First-principles data

As measured, PbTiO3 (P4mm) has a = 3.902, c = 4.147 Å (tetragonal). At the BLYP level, tetragonal PbTiO3 (remark: it relaxed far from the starting structure) shows a lattice constant a of 3.862 angstrom and a lattice constant c of 5.040 angstrom. Experiment gives Sb2O5 (C2/c) a = 12.65, b = 4.78, c = 5.42 Å (powder, X-ray diffraction, on the paper's own axes). At the SCAN level, Sb2O5 (C2/c, No. 15) shows a lattice constant a of 12.697 angstrom, a b-axis length of 4.805 angstrom, a lattice constant c of 5.451 angstrom and a β of 103.66 °. According to B3LYP, Pr2Te4O11 (C2/c) has a lattice constant a of 12.939 angstrom, a b-axis length of 5.361 angstrom, a lattice constant c of 16.934 angstrom and a β of 103.78 °. Measurements on Ir (Fm-3m) find a = 3.839 Å (293 K). According to OFR2, Ir has a lattice constant a of 3.834 angstrom. In the lab, LiTaO3 (R3c) shows a = 5.148, c = 13.767 Å (single crystal, single-crystal XRD). According to AM05, ferroelectric LiTaO3 (R3c) has a lattice constant a of 5.155 angstrom and a lattice constant c of 13.798 angstrom. As measured, SiP2O7 (Pa-3) has a = 7.475 Å (cubic). At the optB86b-vdW level, SiP2O7 (Pa-3) shows a lattice constant a of 7.681 angstrom. In the lab, Cs2CuCl4 (Pnma) shows a = 9.65, b = 7.48, c = 12.26 Å (orthorhombic, single crystal, 0.3 K, Pnma setting, diffraction, on the paper's own axes). At the rVV10 level, Cs2CuCl4 (Pnma, No. 62) shows a lattice constant a of 9.697 angstrom, a b-axis length of 7.499 angstrom and a lattice constant c of 12.229 angstrom. In the lab, CsSCN (Pnma) shows a = 7.978, b = 6.332, c = 8.332 Å (diffraction, on the paper's own axes). At the optB88-vdW level, CsSCN (Pnma, No. 62) shows a lattice constant a of 7.939 angstrom, a b-axis length of 6.207 angstrom and a lattice constant c of 8.339 angstrom. In the lab, HgGa2S4 (I-4) shows a = 5.496 Å (chalcopyrite type, XRD). At the HSEsol level, defect chalcopyrite HgGa2S4 (I-4, No. 82) shows a lattice constant a of 5.517 angstrom and a lattice constant c of 10.189 angstrom. Measurements on Co2Si (Pnma) find a = 4.918, b = 3.738, c = 7.109 Å (diffraction, on the paper's own axes). At the optB88-vdW level, Co2Si (Pnma) shows a lattice constant a of 4.905 angstrom, a b-axis length of 3.708 angstrom and a lattice constant c of 7.037 angstrom. When CoTiO3 (R-3) is measured, a = 5.066, c = 13.918 Å (ilmenite type, 298 K, X-ray diffraction). At the MS2 level, ilmenite-type CoTiO3 shows a lattice constant a of 5.062 angstrom and a lattice constant c of 13.791 angstrom. As measured, Cs2SO4 (Pnma) has a = 8.239, b = 6.256, c = 10.937 Å (diffraction, on the paper's own axes). At the PBE+D3 level, Cs2SO4 (Pnma, No. 62) shows a lattice constant a of 8.297 angstrom, a b-axis length of 6.283 angstrom and a lattice constant c of 11.015 angstrom. As measured, CoGa3 (P42/mnm) has a = 6.23, c = 6.431 Å (tetragonal). According to B3LYP, CoGa3 (P4_2/mnm, No. 136) has a lattice constant a of 6.278 angstrom and a lattice constant c of 6.532 angstrom. When ZrB2 (P6/mmm) is measured, a = 3.169, c = 3.53 Å (hexagonal). According to HSEsol, AlB2-type ZrB2 (P6/mmm, No. 191) has a lattice constant a of 3.148 angstrom and a lattice constant c of 3.503 angstrom. As measured, Ti2AlN (P63/mmc) has a = 2.999, c = 13.65 Å. At the PBE0 level, Ti2AlN (P6_3/mmc, No. 194) shows a lattice constant a of 2.960 angstrom and a lattice constant c of 13.553 angstrom. Experiment gives CaS (Fm-3m) a = 5.695 Å (powder, 298 K). At the optB86b-vdW level, rock-salt CaS shows a lattice constant a of 5.656 angstrom. When Lu5Ge3 (P63/mcm) is measured, a = 8.24, c = 6.17 Å (hexagonal). At the rev-vdW-DF2 level, Lu5Ge3 (P63/mcm) shows a lattice constant a of 8.233 angstrom and a lattice constant c of 6.159 angstrom. According to DFT (PBE), Cs2ZnGe3S8 (P2_1/c, No. 14) has a lattice constant a of 7.380 angstrom, a b-axis length of 17.218 angstrom, a lattice constant c of 15.842 angstrom and a β of 120.55 °. When GaS (P63/mmc) is measured, a = 3.59, c = 15.49 Å (hexagonal, layered). At the hybrid DFT (HSE06) level, 2H-GaS shows a lattice constant a of 3.599 angstrom and a lattice constant c of 17.284 angstrom. Experimentally, YInO3 (P63cm) has a = 6.26, c = 12.249 Å (hexagonal YMnO3 type). At the hybrid DFT (HSE06) level, YInO3 (P63cm) shows a lattice constant a of 6.278 angstrom and a lattice constant c of 12.247 angstrom. In the lab, NaAlGe (P4/nmm) shows a = 4.163, c = 7.415 Å (anti-PbFCl type, tetragonal, XRD). At the OFR2 level, NaAlGe (P4/nmm, No. 129) shows a lattice constant a of 4.131 angstrom and a lattice constant c of 7.328 angstrom. When Tl2Cd2(SO4)3 (P213) is measured, a = 10.421 Å (295 K, diffraction). At the DFT (PBEsol) level, langbeinite-type Tl2Cd2(SO4)3 shows a lattice constant a of 10.394 angstrom. Measurements on Ba2SiO4 (Pnma) find a = 7.513, b = 5.772, c = 10.225 Å (diffraction, on the paper's own axes). According to DFT (PBEsol), orthorhombic Ba2SiO4 (Pnma) has a lattice constant a of 7.459 angstrom, a b-axis length of 5.750 angstrom and a lattice constant c of 10.197 angstrom. At the r2SCAN0 level, CaCuP2O7 (P2_1/c, No. 14) shows a lattice constant a of 5.198 angstrom, a b-axis length of 8.018 angstrom, a lattice constant c of 13.226 angstrom and a β of 111.51 °. Experimentally, K2Ce(PO4)2 (I41/amd) has a = 7.032, c = 16.68 Å (diffraction). According to DFT (r2SCAN), K2Ce(PO4)2 (I41/amd) has a lattice constant a of 6.861 angstrom and a lattice constant c of 17.716 angstrom. When CsTa3O6(SeO3)2 (P-3m1) is measured, a = 5.515, c = 10.571 Å (293 K, diffraction). According to SCAN, CsTa3O6(SeO3)2 (P-3m1, No. 164) has a lattice constant a of 5.536 angstrom and a lattice constant c of 10.672 angstrom. Measurements on YPd3 (Pm-3m) find a = 4.073 Å (diffraction). At the DFT (PBE) level, L12 YPd3 shows a lattice constant a of 4.128 angstrom. At the r2SCAN+D3 level, K3Ta2AsS11 (Cc, No. 9) shows a lattice constant a of 14.305 angstrom, a b-axis length of 12.388 angstrom, a lattice constant c of 9.482 angstrom and a β of 100.37 °. Experiment gives V3Ir (Pm-3n) a = 4.79 Å (A15). At the HSEsol level, A15 V3Ir shows a lattice constant a of 4.697 angstrom. At the DFT (r2SCAN) level, chalcopyrite AgFeSe2 shows a lattice constant a of 5.915 angstrom and a lattice constant c of 10.971 angstrom. Experiment gives Be2(BO3)(OH) (Pbca) a = 4.43, b = 9.776, c = 12.194 Å (diffraction, on the paper's own axes). At the PBE0 level, hambergite (Be2(BO3)(OH)) shows a lattice constant a of 4.420 angstrom, a b-axis length of 9.829 angstrom and a lattice constant c of 12.183 angstrom. In experiments on Zn2P2S6 (C2/m), a = 5.958, b = 10.325, c = 6.765 Å (monoclinic layered, single crystal, single-crystal XRD, on the paper's own axes). According to optB88-vdW, Zn2P2S6 (C2/m, No. 12) has a lattice constant a of 6.006 angstrom, a b-axis length of 10.398 angstrom, a lattice constant c of 6.787 angstrom and a β of 107.10 °.